Computed values

Compound  Symmetry  System  Functional  Result  measured
zincblende BeO  -  -  GW (G₀W₀@PBE)  computed smallest direct gap 10.33 eV  BeO (wurtzite, P63mc): band gap 10.6 eV
ZrTiIr6  Fm-3m  -1.6% uniaxial strain along [001]  r²SCAN  density 18.04 g/cm³; mean distance to the nearest neighbour 2.751 Å; shortest distance from Ir to its first shell of neighbours 2.751 Å; longest distance from Ir to its first shell of neighbours 2.780 Å; mean transverse strain 0.551 %  -